Sr3Ce(CO3)3(PO4) (R3m): calculated and measured properties

Volume
- calculated, r2SCAN+U: 12.9 Å³/atom
- expt.: 12.88 Å³/atom (diffraction)

Density
- calculated, r2SCAN+U: 4.15 g/cm³
- expt.: 3.71 g/cm³ (daqingshanite-(Ce), trigonal, single crystal, calculated from measured cell, natural mineral, X-ray density)
- expt.: 3.81 g/cm³ (daqingshanite-(Ce), trigonal, single crystal, directly measured, natural mineral)